Computed values

crystal & symmetry & case & experiment & method & remark & result \\
\hline
orthorhombic HfSi$_{2}$O$_{6}$ & C222, No. 21 & at 4 GPa & - & PET-OMAD-S+D3(BJ) (machine-learned potential) & - & volume per atom 16.1 Å³/atom \\
rhombohedral Ta$_{4}$VC$_{5}$ & R$\bar{3}$m, No. 166 & - & - & PET-OMat-S (machine-learned potential) & - & elastic tensor component C$_{44}$ 213.9 GPa; ν (Hill average) 0.252; polycrystalline longitudinal sound velocity 6.561 km s⁻¹; isotropic aggregate V$_{S}$ 3.779 km s⁻¹; Debye temperature from elastic constants 565.0 K \\
cubic PdAuAgIn & F$\bar{4}$3m, No. 216 & - & - & DFT (LDA) & - & softest optical mode frequency at q = 0 (negative if unstable) 116.6 cm⁻¹ \\
Ga2SeS & - & sheet, -1% uniaxial strain along a shortest lattice vector & - & DFT-PBE & doubtful & electron affinity (EA) 3.83 eV \\
hcp Co & - & +2.4% biaxial strain in the (0001) plane, other dimensions held & - & DFT-PBEsol & - & softest optical mode frequency at q = 0 (negative if unstable) 152.0 cm⁻¹ \\
tetragonal AlPS$_{4}$ & P$\bar{4}$2c, No. 112 & +0.8% biaxial strain in the (001) plane & unstrained AlPS4 (P222): volume = 23.99 Å³/atom (diffraction) & PET-MAD-S 1.6+D3(BJ) (machine-learned potential) & - & volume per atom 24.3 Å³/atom \\
Cd5Hg2SeTe6 & Imm2 & - & - & PBE+D4 & doubtful: it includes the strain energy of another functional's geometry & enthalpy of formation -0.30 eV per atom \\
tetragonal LaLuTi$_{2}$O$_{6}$ & I$\bar{4}$2m, No. 121 & - & - & DFT-r2SCAN & - & N(E) within ~0.2 eV of E$_{F}$ 0.582 states/eV per atom \\
cubic Ba$_{2}$PrSbO$_{6}$ & Fm$\bar{3}$m, No. 225 & +1.6% biaxial strain in the (110) plane & - & SevenNet-l3i5 (machine-learned potential) & - & energy difference ΔE with respect to the unstrained lattice 5.193 meV per atom; average in-plane stress (σ$_{xx}$ + σ$_{yy}$)/2 (tensile > 0) 3.033 GPa \\
wurtzite ZnS & P6$_{3}$mc, No. 186 & +1% biaxial strain in the (0001) plane & - & DFT-PBE & - & energy difference ΔE with respect to the unstrained lattice 1.440 meV per atom; average in-plane stress (σ$_{xx}$ + σ$_{yy}$)/2 (tensile > 0) 1.542 GPa \\
B1 PbTe & - & - & band gap = 0.31 eV (cubic, 298 K) & GW (G₀W₀@PBE) & - & calculated band gap 1.16 eV \\
cubic NbMo & Pm$\bar{3}$m, No. 221 & - & - & DFT-PBEsol & - & N(E) within ~0.2 eV of E$_{F}$ 0.568 states/eV per atom; mean Fermi velocity ⟨v$_{F}$⟩ 8.653 10⁵ m/s; Hill shear modulus 87.73 GPa; Hill-averaged Young's modulus 233.9 GPa; polarization-averaged intraband plasma energy 8.528 eV; directionally averaged resistivity–mean free path product 6.211 10⁻¹⁶ Ω m² \\
rutile GeO$_{2}$ & P4$_{2}$/mnm, No. 136 & - & - & DFT-r2SCAN & - & directionally averaged hole effective mass (harmonic mean) 1.302 mₑ \\
BaGaGeH & P3m1 & - & - & DFT-r2SCAN & without LO-TO splitting & highest optical phonon frequency at Γ 1188 cm⁻¹ \\
4H-Si & - & - & Si (Fd-3m): Poisson's ratio = 0.28 (298 K), longitudinal speed of sound = 8490 m/s (typical value), transverse speed of sound = 5.33 km/s; Si (cubic, Fd-3m): Knoop hardness = 1150 kgf/mm², or 11.28 GPa (298 K) & DFT (LDA) & - & elastic tensor component C$_{33}$ 212.4 GPa; elastic tensor component C$_{44}$ 54.18 GPa; ν (Hill average) 0.226; empirically estimated Vickers hardness 9.830 GPa; polycrystalline longitudinal sound velocity 8.775 km s⁻¹; isotropic aggregate V$_{S}$ 5.224 km s⁻¹ \\
SnSiGe2 & Pmm2 & -2% biaxial strain in the (010) plane & - & PET-OMAD-S (machine-learned potential) & - & energy difference ΔE with respect to the unstrained lattice 7.590 meV per atom; average in-plane stress (σ$_{xx}$ + σ$_{yy}$)/2 (tensile > 0) -2.414 GPa \\
monoclinic FeCo$_{2}$Mn & C2/m, No. 12 & - & - & PET-OMat-S (machine-learned potential) & without LO-TO splitting & highest optical phonon frequency at Γ 308 cm⁻¹ \\
AlGa4As5 & R3m & - & - & MACE-MPA-0 (machine-learned potential) & - & volume per atom 23.6 Å³/atom \\
tetragonal ordered MgS$_{0.8}$Se$_{0.2}$ & I4/mmm, No. 139 & - & - & DFT (LDA) & - & bulk modulus B$_{0}$ 80 GPa \\
monoclinic Hf$_{2}$Ti$_{3}$VN$_{6}$ & Cm, No. 8 & +1.5% uniaxial strain along [001] & - & DFT-PBEsol & - & N(E) within ~0.4 eV of E$_{F}$ 0.405 states/eV per atom; energy difference ΔE with respect to the unstrained lattice 2.870 meV per atom; tension-positive uniaxial stress 6.171 GPa \\
BiAlPAs & Pmm2 & - & - & SevenNet-0 (machine-learned potential) & - & volume per atom 27.4 Å³/atom \\
monoclinic Cu$_{3}$Al$_{4}$ & C2/m, No. 12 & - & - & DFT-PBEsol & - & enthalpy of formation -0.14 eV per atom \\
tetragonal CaPd$_{2}$P$_{2}$ & I4/mmm, No. 139 & +2% biaxial strain in the (001) plane & - & PET-OMat-S (machine-learned potential) & - & volume per atom 17.3 Å³/atom \\
monoclinic WSiC$_{2}$ & Cm, No. 8 & +1% uniaxial strain along [100], other dimensions held & - & DFT-r2SCAN & doubtful: the average over energy may be far from the value at the Fermi level itself, and can even change the other way & N(E) within ~0.4 eV of E$_{F}$ 0.320 states/eV per atom \\
Ga$_{2}$Te$_{3}$ & - & 2D sheet & - & optB88-vdW & - & N(E) within ~0.2 eV of E$_{F}$ 0.463 states/eV per atom \\
matlockite-type BaFCl & P4/nmm & - & - & DFT-PBE & - & calculated min. direct gap 5.443 eV \\
ZrMn9In2 & P4/mbm & - & - & DFT-PBE & - & volume per atom 14.3 Å³/atom \\
tetragonal CaTiO$_{3}$ perovskite & - & on the lattice of SrTiO3 & - & MACE-MPA-0 (machine-learned potential) & - & maximum zone-centre phonon frequency ω$_{max}$ of the modelled cell 752.7 cm⁻¹ \\
tetragonal Pb$_{2}$HfSnO$_{6}$ & P4/mmm, No. 123 & on the lattice of Pb2TiSnO6 & - & DFT-r2SCAN & doubtful & m$_{e}$* 0.28 mₑ \\
TiAlN2 & P-4m2 & - & - & PET-MAD-S 1.6 (machine-learned potential) & - & volume per atom 11.3 Å³/atom \\
cubic BaZrO3 & Pm-3m & at 6 GPa & - & SevenNet-0 (machine-learned potential) & - & softest optical mode frequency at q = 0 (negative if unstable) 100.1 cm⁻¹ \\
orthorhombic TiSi & Cmmm, No. 65 & - & - & DFT-r2SCAN & without LO-TO splitting & highest optical phonon frequency at Γ 366 cm⁻¹ \\